First-principles data

[r²SCAN+U] Li4Ni3V2Sb3O16 in Cm: bulk modulus = 122 GPa
[RPBE] AlFe₈TaZr₂ in No. 160, (0001)-oriented surface: adsorption energy of N by RPBE = -1.19 eV
[HSE06+D3] BeCu₂GeSe₄ in No. 121: calculated band gap = 0.89 eV
[DFT (r2SCAN)] Co₂Ni₁₃ in No. 2, (113̄)-oriented surface: work function = 4.92 eV
[hybrid DFT (HSE06)] IrSb2 in Pa-3: calculated band gap = 0.00 eV; vs experimental value: IrSb2 (P21/c): band gap = 0.98 eV (polycrystal, from high-temperature transport measurements)
[DFT (r2SCAN)] Cu₂GeS₃SeZn in No. 8: density = 4.74 g/cm³, energy above competing phases = 11 meV/atom, cohesive energy = 3.58 eV/atom
[r²SCAN+rVV10] Ba4IrO6 in R-3c: density = 7.37 g/cm³, energy above competing phases = -12 meV/atom, cohesive energy = 5.51 eV/atom
[DFT (r2SCAN)] GaGeSr in No. 194: shear modulus = 40 GPa, Young's modulus = 95 GPa
[DFT (r2SCAN)] LaPd12B6 in Cmc21: volume = 13.5 Å³ per atom
[r²SCAN+rVV10] BeMgP₄Si₂ in No. 5: bulk modulus = 90 GPa
[DFT (r2SCAN)] Ga₂OY₆ in No. 14: elongation of the equilibrium shape = 1.01, flatness of the equilibrium shape = 1.08, share of the equilibrium shape on its main form of face = 17 %, mean surface energy of the equilibrium shape = 1.10 J/m², formation energy of a 5 nm particle = -0.816 eV per atom, sphericity of the equilibrium shape = 0.96
[DFT (r2SCAN)] CLuNZr in No. 123, (001)-oriented surface: surface energy = 1.43 J/m²
[r²SCAN+rVV10] HfWO4 in P2/c: volume = 11.7 Å³ per atom
[evGW0 from r²SCAN] Zn2SnSiAs4 in I-4: least direct gap by evGW0 = 1.49 eV
[DFT (r2SCAN)] Ga₅NiU in No. 123: calculated band gap = 0.00 eV; vs experimental value: band gap = 0 eV (a metal, no gap)
[r²SCAN+rVV10] chalcopyrite ZnSnP2 in I-42d: magnetic moment = 0.00 μB per atom
[HSE06+TS (on r²SCAN+rVV10's structures)] MnSe₄Sn₂ in No. 166, scheme: MBD-FI, parts: layers: exfoliation energy in HSE06+TS = 20.76 meV/Å²
[r²SCAN+rVV10] CuInS₄Si in No. 82: calculated band gap = 1.92 eV
[r²SCAN+rVV10] MgSb₂ in No. 71, (011)-oriented surface: work function = 4.61 eV
[r²SCAN+rVV10] Nb3Te4 in P63/m, (21-30) surface: surface energy = 0.78 J/m²
[r²SCAN+rVV10] Ta4Nb4Ru in I4/mmm: shear modulus = 54 GPa, Young's modulus = 150 GPa
[r²SCAN+U] Al₂Co₃O₁₂Si₃ in No. 230: shear modulus = 95 GPa, Young's modulus = 244 GPa
[HSE06+D3] CuGaS₄Sn in No. 74: volume = 18.6 Å³ per atom
[DFT (r2SCAN)] Mn in No. 217: formation energy = 0.12 eV per atom; vs experimental value: Mn (β, P4332): formation enthalpy = 2 kJ/mol (298 K)